DFT results

* hexagonal La2O2S in P-3m1: PET-OMAD-S (machine-learned potential) cell volume per atom 19.6 Å3/atom; vs measured: volume = 19.70 Å³/atom (diffraction)
* CaSi2Ge2 in P-3m1: MACE-MPA-0 (machine-learned potential) cell volume per atom 21.2 Å3/atom
* Mo in Im-3m, at 5 GPa: r2SCAN cell volume per atom 15.4 Å3/atom; vs measured: Mo (Im-3m) at ambient pressure: volume = 15.59 Å³/atom (diffraction)
* WSiC2 in P63mc: r2SCAN cell volume per atom 11.7 Å3/atom
* stishovite (SiO2): non-SCC DFTB (tight binding) cell volume per atom 7.5 Å3/atom; vs measured: volume = 7.77 Å³/atom (diffraction)
* half-Heusler YPdBi: PBEsol cell volume per atom 24.2 Å3/atom
* RuIr3 in Pm-3m: PBEsol cell volume per atom 13.9 Å3/atom
* SrGaSnH in P3m1: PBEsol cell volume per atom 21.3 Å3/atom; vs measured: volume = 22.59 Å³/atom (diffraction)
* Pb2ZnSe2Te in I4/mmm: LDA cell volume per atom 25.5 Å3/atom
* fluorite-type SrCl2 in Fm-3m: PBE cell volume per atom 29.1 Å3/atom; vs measured: volume = 28.30 Å³/atom (diffraction)
* chalcopyrite AgAlTe2: optB88-vdW cell volume per atom 31.8 Å3/atom; vs measured: volume = 29.31 Å³/atom (diffraction)
* WSi2Ru in Fm-3m: PBEsol cell volume per atom 13.1 Å3/atom
* rock salt LaSb in Fm-3m: PBE cell volume per atom 35.1 Å3/atom; vs measured: volume = 33.93 Å³/atom (diffraction)
* scandium zinc antimonide ScZnSb in F-43m: PBEsol cell volume per atom 21.7 Å3/atom
* zinc blende BP: PET-MAD-S 1.6 (machine-learned potential) cell volume per atom 11.7 Å3/atom; vs measured: volume = 11.77 Å³/atom (diffraction)
* CsO3Br in R3m: LAK cell volume per atom 19.8 Å3/atom